crystal; space group; system; functional; remark; result; observed
Sn3SiS4Se4; #10; -; rev-vdW-DF2; -; hole mass (harmonic mean over directions) 0.605 m_e; -
C2H2BClF3N; P-1; -; rev-vdW-DF2; doubtful; hole mass (harmonic mean over directions) 4.598 m_e; -
Te2SeSO8; Cm; -1.6% uniaxial strain along [100]; DFT (r2SCAN); -; "hole mass (harmonic mean over directions) 3.385 m_e; energy relative to the unstrained cell 1.405 meV/atom; uniaxial stress, positive in tension -1.496 GPa"; -
ThRhP; F-43m; -; r2SCAN+SOC; -; hole mass (harmonic mean over directions) 0.541 m_e; -
C5H4F2OS2; #15; -; r2SCAN+rVV10; doubtful; hole mass (harmonic mean over directions) 3.574 m_e; -
LiLa2FeO6; #148; +0.75% uniaxial strain along [0001]; HISS; not the ground state; "hole mass (harmonic mean over directions) 1.492 m_e; largest spin moment on one atom 2.822 μB"; -
LuAgTeSe; #10; -; DFT (r2SCAN); -; hole mass (harmonic mean over directions) 0.236 m_e; -
Al2PoTe2; #44; -; optB88-vdW; -; "hole mass (harmonic mean over directions) 0.595 m_e; shear modulus (Hill average) 16.66 GPa; Young's modulus (Hill average) 42.58 GPa; Poisson's ratio (Hill average) 0.278; longitudinal speed of sound in a polycrystal 3.277 km/s"; -
Zn6SSe2Te3; Pm; -3% biaxial strain in the (001) plane; DFT (PBEsol); -; "hole mass (harmonic mean over directions) 0.213 m_e; energy relative to the unstrained cell 17.84 meV/atom; mean in-plane stress, positive in tension -3.891 GPa"; -
Cu2ZnSiS2Se2; #42; at 8 GPa; DFT (PBEsol); -; hole mass (harmonic mean over directions) 0.374 m_e; -
Cs3VO2S2; #44; -; DFT (r2SCAN); doubtful; hole mass (harmonic mean over directions) 1.983 m_e; -
MgGaSiN3; Cc; -; mTASK; doubtful; hole mass (harmonic mean over directions) 1.260 m_e; -
K2Li2HfSe4; #12; -; rev-vdW-DF2; doubtful; hole mass (harmonic mean over directions) 0.538 m_e; -
Cd2Mn2SSe3; #1; +1.2% uniaxial strain along [001]; DFT (r2SCAN); -; "hole mass (harmonic mean over directions) 0.720 m_e; largest spin moment on one atom 4.393 μB; energy relative to the unstrained cell 0.503 meV/atom; uniaxial stress, positive in tension 0.552 GPa"; -
C10H24P2O4; C2/m; -; HLE16; doubtful; hole mass (harmonic mean over directions) 3.258 m_e; -
CaBiSe2Br; #12; -; DFT (r2SCAN); -; hole mass (harmonic mean over directions) 1.776 m_e; -
Rb4ZnCdPbSn; #8; -; DFT (r2SCAN); -; hole mass (harmonic mean over directions) 0.992 m_e; -
Kr; #225; at 4 GPa; DFT-LDA; -; hole mass (harmonic mean over directions) 0.937 m_e; -
BaPbTeO6; P312; -; DFT (PBEsol); doubtful; hole mass (harmonic mean over directions) 4.939 m_e; -
Ba2Sr2Se3Te; #47; +1% biaxial strain in the (001) plane; DFT (PBEsol); -; "hole mass (harmonic mean over directions) 0.407 m_e; energy relative to the unstrained cell 1.340 meV/atom; mean in-plane stress, positive in tension 0.744 GPa"; -
Bi2O2Se; #139; -0.75% uniaxial strain along [100]; OFR2; -; hole mass (harmonic mean over directions) 0.512 m_e; unstrained Bi2O2Se (I4/mmm): hole mass = 0.3 m_e (single crystal, transverse, ARPES)
C8H12O4; #2; -; rVV10; doubtful; hole mass (harmonic mean over directions) 2.479 m_e; -
InVO4; #88; +4.5% shear strain between [100] and [001]; rMS-RPBEl; doubtful; hole mass (harmonic mean over directions) 1.846 m_e; -
PbBeZn2Se4; #156; -; SCAN; -; hole mass (harmonic mean over directions) 0.439 m_e; -
C10H4Br4N2; #9; -; rVV10; -; hole mass (harmonic mean over directions) 4.883 m_e; -
Ti3Pt2NiSi3; #156; +2% uniaxial strain along [11-20], other dimensions held; DFT (r2SCAN); -; "hole mass (harmonic mean over directions) 0.890 m_e; energy relative to the unstrained cell 5.329 meV/atom; uniaxial stress, positive in tension 5.582 GPa"; -
Na2SiMoN4; #82; +3% biaxial strain in the (001) plane; HISS; doubtful; hole mass (harmonic mean over directions) 1.773 m_e; -
TiSnPt2S8; #12; +0.8% uniaxial strain along [001]; DFT (r2SCAN); doubtful; hole mass (harmonic mean over directions) 0.860 m_e; -
CuAsO4; #12; -; r2SCAN+D3(BJ); -; hole mass (harmonic mean over directions) 3.860 m_e; -
Sr3Ca5Ni2S12; #155; -2.4% biaxial strain in the (11-20) plane, other dimensions held; DFT (PBEsol); doubtful: the gap is so narrow that the bands may be inverted; hole mass (harmonic mean over directions) 0.644 m_e; -
LaInAl2O6; #155; -; SCAN; doubtful; hole mass (harmonic mean over directions) 1.744 m_e; -
LuScTa2O8; #3; -; LAK; doubtful; hole mass (harmonic mean over directions) 2.264 m_e; -